Calculations on SnGe3Si2N8 in Pm (+3% biaxial strain in the (001) plane) with MACE-MPA-0 (machine-learned potential) yield a total energy per atom referenced to zero strain of 18.11 meV atom⁻¹ and an average in-plane stress (tensile positive) of 7.312 GPa.

With PBE+D3(BJ), we obtain for Br2 Cd1 O2 Zr1 in P4mm, No. 99 a ΔEf of -1.96 eV/atom.

With LAK, we obtain for Ga1 Sb1 (lattice parameters set to InSb values) (remark: doubtful) a polycrystalline longitudinal elastic wave velocity vl of 3.601 km s⁻¹, a transverse sound velocity vt of the polycrystalline aggregate of 2.443 km s⁻¹ and an elastic Debye temperature θD of 236.6 K. In experiments on unstrained Ga1 Sb1 (zincblende, F-43m), the Debye temperature is 266 K (300 K).

With GGA-PBE, we obtain for w-BN ((0001)-plane biaxial strain: +2%) a mean atomic volume of 6.2 Å³ per atom. As measured, unstrained BN (F-43m) has a volume of 5.91 Å³/atom (diffraction).

Calculations on C1 N3 V2 W2 in Pmm2, No. 25 with PW91 yield a mean atomic volume of 9.7 Å³ per atom.

Calculations on SnGeO2S2 in Cmmm with revPBE+D3(BJ) (remark: doubtful) yield a D(E) averaged from about 0.2 eV below to about 0.2 eV above EF of 0.155 states/eV per atom.

Calculations on Ag3 Fe1 Ni2 O6 in C2/m, No. 12 with PBE+U yield a largest local magnetic moment (spin contribution) of 4.240 μB.

Calculations on CdHgZn2Te4 in Cm (+3% uniaxial strain along [010]) with Stillinger-Weber (force field) yield a mean atomic volume of 31.3 Å³ per atom.

Calculations on ordered In0.5Sc0.5N in P3m1, No. 156 with GGA-PBEsol yield a static relative permittivity of 13.1.

With PET-OMat-S+D3(BJ) (machine-learned potential), we obtain for HfZrS2Se2 in Pm (+2.4% uniaxial strain along [010], other dimensions held) a total energy per atom referenced to zero strain of 5.062 meV atom⁻¹ and a uniaxial normal stress (compression negative) of 2.838 GPa.

With r²SCAN, we obtain for Al2 N1 V3 in P4_132, No. 213 ((001)-plane biaxial strain: +1%) a ρ of 5.051 g/cc, an average nearest-neighbor distance of 2.193 Å, a shortest Al–neighbor distance in the first coordination shell of 2.451 Å, a largest Al–ligand distance in the first coordination shell of 2.844 Å and a relative change in the (001) interplanar spacing of -0.665 %.

With GGA-PBE, we obtain for Ni in P6/mmm a magnetic moment of 0.61 Bohr magnetons per atom. In experiments on Ni (fcc, Fm-3m), the saturation moment per atom is 0.606 μB (0 K).

With GGA-PBE, we obtain for Ba3 O9 Ta1 Ti2 in P4/mmm, No. 123 (-4.5% strain applied along the [100] axis) a largest local magnetic moment (spin contribution) of 0.001 μB, a total energy per atom referenced to zero strain of 25.38 meV atom⁻¹ and a uniaxial normal stress (compression negative) of -13.88 GPa.

Calculations on ordered Mg0.25Zn0.75O in P3m1, No. 156 (-2% strain applied along the [0001] axis) with rigid-ion Morse (force field) yield a total energy per atom referenced to zero strain of 1.064 meV atom⁻¹ and a uniaxial normal stress (compression negative) of -1.326 GPa.

With PBE+D3(BJ), we obtain for ZrSnTe4 in P-3m1 a ΔEf of -0.48 eV/atom.

With r²SCAN, we obtain for ordered Hf0.5Ti0.5O2 in P-42_1m, No. 113 a mean atomic volume of 11.5 Å³ per atom.